{"compound": "NbAs2 (100) surface", "space_group": "C2/m, No. 12", "system": "12.2 Å thin film", "method": "PBE", "theoretical energy band gap [eV]": 0.00, "measured": "bulk NbAs2 (C2/m): band gap = 0 eV (a metal, no gap)"}
{"compound": "B2CS (11-20) surface", "space_group": "R3m, No. 160", "system": "8.7 Å thin film", "method": "HSE06@PBE", "theoretical energy band gap [eV]": 1.45}
{"compound": "Na2LiN3O6", "space_group": "Imm2, No. 44", "method": "GW (G0W0 from PBE)", "theoretical energy band gap [eV]": 6.04}
{"compound": "La4N2Se3 (100) surface", "space_group": "Pnnm, No. 58", "system": "7.2 Å thin film", "method": "HSEsol", "theoretical energy band gap [eV]": 2.15}
{"compound": "ilmenite NiTiO3", "space_group": "R-3, No. 148", "method": "PBE", "theoretical energy band gap [eV]": 1.02}
{"compound": "orthorhombic PdS2", "space_group": "Pbca, No. 61", "system": "sheet, 1L", "method": "LDA", "theoretical energy band gap [eV]": 1.24, "measured": "bulk PdS2 (Pbca): band gap = 0.8 eV (powder, upper end of quoted experimental range 0.7-0.8 eV)"}
{"compound": "ZrTiTe4", "space_group": "P2/m, No. 10", "system": "sheet, 2L", "method": "PBE+D3(BJ)", "theoretical energy band gap [eV]": 0.00}
{"compound": "Ni2Pt4Si3", "space_group": "Amm2, No. 38", "method": "LDA", "theoretical energy band gap [eV]": 0.00}